Simulation summary

r2SCAN gives WK$_{12}$O$_{6}$ [Im-3m, #229] a maximum magnetic moment on an individual atom of 0.01 μ_B, a spontaneous magnetization of 0.02 T and an unsigned degree of spin polarisation at E$_{F}$ of 27 %.
r2SCAN+rVV10 gives In$_{2}$SrAsP [P-3m1, #164] a ΔH$_{f}$ of -0.78 eV atom⁻¹.
an index that was given by hand gives BeMn$_{2}$B [Amm2, #38] (gap: HSE06) (remark: with an index that was given by hand) a mask's best-focus shift between two pitches of 5.7 nm, a layer thickness d (OD = 3, λ = 193 nm) of 51 nm, a photomask dense-line image contrast of 97.1 %, a refractive index n of the film at 193 nm of 2.20 and a film extinction coefficient at 193 nm of 2.04.
a fit to the RPA's screening (on r2SCAN's bands) predicts that NaCuAl2Te4 [I-4] has a range-separation parameter μ of 1.12 Å⁻¹.
r2SCAN gives cobalt oxyhydroxide [R3m, #160] a bulk modulus of 151 GPa.
r2SCAN with independent particles and G0W0's gap, where absorption reaches 1 per μm predicts that LiNbO2 [P63/mmc] (gap: G0W0, wavelength: 1550, thickness: 500) has a threshold energy hν for an absorption coefficient of 1 per micron of 2.44 eV.
r2SCAN predicts that Ta$_{2}$CaSi$_{4}$O$_{14}$ [Pmc2$_{1}$, #26] has a bulk modulus of 79 GPa.
a learned potential gives Au$_{2}$Pd$_{7}$Y$_{3}$ [P4/mmm, #123] (pair: Au Pd) a ML-potential energy change for the most favourable interchange of two atoms (ML-relaxed cells, not DFT-relaxed) of -0.12 eV and a lowest alternative site-ordering energy with the crystal as zero, by MLIP on cells optimised with the MLIP and not DFT (smallest cells, or any cell when clearly below zero) of -5 meV per atom.
r2SCAN gives Sn2SbO6 [P42/mnm] a crystallographic density D$_{x}$ of 6.67 g/cc, a ΔE vs. competing phases of 108 meV per atom, an atomisation energy per atom of 4.54 eV atom⁻¹ and a DOS at the Fermi level of 0.23 per eV per atom.
r2SCAN gives Hf$_{7}$ScB$_{8}$C$_{4}$ [R3m, #160] a ΔH$_{f}$ of -1.02 eV atom⁻¹.
a learned potential, on a structure that the potential relaxed and DFT didn't predicts that silicon diarsenide [Pnnm, #58] has a volume after relaxation with a machine-learning interatomic potential instead of DFT of 18.59 Å³/atom, an E$_{f}$ (MLIP energy and geometry, not DFT-relaxed) of 0.039 eV atom⁻¹ and a MLIP energy above competing phases (MLIP-relaxed structure, no DFT relaxation) of 130 meV per atom. When SiAs2 (Pa-3) is measured, the volume is 18.21 Å³/atom (diffraction). When SiAs2 (Pbam) is measured, the formation enthalpy is -11.1 kJ/mol (298 K, direct synthesis drop calorimetry).
PBEsol gives Ta$_{3}$Se$_{2}$ [I4/mmm, #139] a shear modulus of 40 GPa and a modulus of elasticity of 100 GPa.
r2SCAN gives lithium monoboride [R-3m, #166] a crystallographic density D$_{x}$ of 1.28 g/cc, an atomisation energy per atom of 4.07 eV atom⁻¹ and a DOS at the Fermi level of 0.156 per eV per atom.
r2SCAN gives PtNiO$_{3}$ [R-3, #148] (remark: without scattering by spins) a phononic thermal conductivity κ$_{ph}$ parallel to the crystallographic a axis at room temperature from the BTE at the r2SCAN level of 29.13 W m-1 K-1, a component of the lattice thermal conductivity tensor along b at room temperature (DFT-r2SCAN, BTE) of 29.13 W m-1 K-1, a κ$_{ph}$ ∥ c (300 K, BTE, r2SCAN) of 19.32 W m-1 K-1, a lattice contribution to the thermal conductivity at room temperature (directional average, single isotope per element, r2SCAN + BTE) of 26.22 W m-1 K-1 and a κ$_{L}$ along the highest-κ direction at room temperature (r2SCAN, BTE) of 29.13 W m-1 K-1.
r2SCAN predicts that a (210) slab of IrV$_{6}$Si [P-4m2, #115] has a specific surface energy of 2.94 J/m^2.
r2SCAN gives Ir$_{3}$Sc$_{2}$Lu [Cmmm, #65] (nonmagnetic calculation) a shear modulus of 69.9 GPa and a modulus of elasticity of 185 GPa.